Calculated properties

Task: estimate the DFT (PBEsol) result for InGaO3 (space group Cm).
Answer: volume per atom 12 A^3/atom
In experiments on InGaO3 (P63/mmc), the volume is 11.42 Å³/atom (diffraction).

Task: estimate the optB88-vdW result for calcium cyanamide (space group R-3m).
Answer: electron band mass 0.61 m0

Q: What does r2SCAN meta-GGA give for Ge2N2O (space group Cc) (uniaxial [010] strain of +1%, laterally clamped)?
A: The calculated energy gap is 3.0 eV.

Q: What does DFT (PBE) give for yttrium sesquichloride (space group C2/m) (biaxial ε∥ = +1.2%, (001) plane)?
A: The b lattice parameter is 3.891 angstrom, the ρ_calc is 3.424 g/cm³, the mean distance to the closest neighbouring atom is 2.739 angstrom, the shortest Cl nearest-neighbour distance is 2.711 angstrom, the longest Cl–X distance (X = first-shell neighbor) is 2.829 angstrom and the ε⊥ (normal to the (001) plane) is -0.524 %.
When Y2Cl3 (C2/m) is measured, a = 15.144, b = 3.825, c = 10.077 Å (powder, Guinier X-ray diffraction, on the paper's own axes).

Q: What does PBE+D3(BJ) give for VPtSe4 (space group C2/m) (biaxial ε∥ = -0.8%, (100) plane)?
A: The DOS within ~0.2 eV of EF is 0.403 states/eV per atom, the spin polarization near EF is 59.81 %, the maximum site-projected spin moment is 1.250 μB, the energy relative to the unstrained structure is 1.124 meV per atom and the average in-plane normal stress (+ tensile, − compressive) is -1.017 GPa.

Q: What does SevenNet-l3i5 (machine-learned potential) give for CdHg3Zn2O6 (space group P3m1) (remark: without LO-TO splitting)?
A: The highest Γ-point phonon frequency is 511 cm-1.

Task: estimate the DFT (PBEsol) result for CsNaNb2O6 (space group P4/mmm).
Answer: heat of formation -2.5 eV/atom

Task: estimate the MACE-MPA-0 (machine-learned potential) result for calcite-type FeBO3 (space group R-3c) (-0.8% uniaxial strain along [0001]) (remark: not the ground state).
Answer: energy relative to the unstrained structure 0.346 meV per atom and uniaxial tensile stress (negative in compression) -1.503 GPa

Q: What does PET-OMat-S (machine-learned potential) give for CaZnTe2 (space group R-3m)?
A: The lowest optical-branch frequency at the BZ center (negative for an imaginary mode) is 50.52 cm-1.

Q: What does revTPSS give for ScSi2TaO8 (space group I-4m2)?
A: The electron band mass is 1.72 m0.

Task: estimate the DFT (PBE) result for rock-salt titanium nitride (space group Fm-3m) (uniaxial strain ∥ [001]: -1%) (remark: without LO-TO splitting).
Answer: highest Γ-point phonon frequency 536 cm-1

Task: estimate the r2SCAN meta-GGA result for beta-tridymite silica (space group P63/mmc) (under biaxial strain of +1.6% in the (10-10) plane, other dimensions fixed).
Answer: mean distance to the closest neighbouring atom 1.619 angstrom, shortest O nearest-neighbour distance 1.616 angstrom and longest O–X distance (X = first-shell neighbor) 1.623 angstrom

Q: What does AM05 give for T′-La2PdO4 (space group I4/mmm) (pressure: 8 GPa) (remark: doubtful)?
A: The DOS within ~0.2 eV of EF is 0.330 states/eV per atom.

Q: What does r2SCAN meta-GGA give for ZnBi2PbO6 (space group R3) (remark: doubtful: it includes the strain energy of another functional's geometry)?
A: The heat of formation is -1.3 eV/atom.

Task: estimate the DFT (PBEsol) result for Zr3Mo3Si2 (space group R32) (+2% biaxial strain in the (0001) plane).
Answer: volume per atom 17 A^3/atom

Task: estimate the optB88-vdW result for Li3NbS4 (space group P-43m) (under biaxial strain of +2.25% in the (001) plane, other dimensions fixed) (remark: doubtful).
Answer: electron band mass 1.95 m0

Task: estimate the DFT (PBE) result for Nb2TiCrN4 (space group P2/m) (same cell size and shape as Hf2TiCrN4).
Answer: magnetic moment 0.0 μ_B/atom

Q: What does PBE+D3(BJ) give for Al4SeS3 (space group P3m1)?
A: The volume per atom is 22 A^3/atom.

Q: What does WC give for ScAlN2 (space group P4/mmm) (biaxial ε∥ = -0.8%, (110) plane)?
A: The hole effective mass (harmonic mean over directions) is 0.275 m0.

Task: estimate the LAK result for 2H-WS2 (space group P63/mmc) (-2.25% uniaxial strain along [11-20]).
Answer: calculated energy gap 1.2 eV
Experiment gives unstrained WS2 (layer-type, P63/mmc) a band gap of 1.35 eV.

Q: What does HSE06 hybrid DFT give for W3MoSe4Te4 (space group Pmm2) (-3% uniaxial strain along [001])?
A: The calculated energy gap is 1.1 eV.

Q: What does HSE06@PBE give for HfZrO4 (space group Pban)?
A: The calculated smallest valence-to-conduction band gap at the same k-point is 6.350 eV.

Task: estimate the r2SCAN meta-GGA result for InBPSb (space group R3m).
Answer: volume per atom 22 A^3/atom

Task: estimate the PET-MAD-S 1.6 (machine-learned potential) result for RbLaZr2O6 (space group Amm2) (biaxial ε∥ = +0.8%, (001) plane).
Answer: energy relative to the unstrained structure 1.748 meV per atom and average in-plane normal stress (+ tensile, − compressive) 2.427 GPa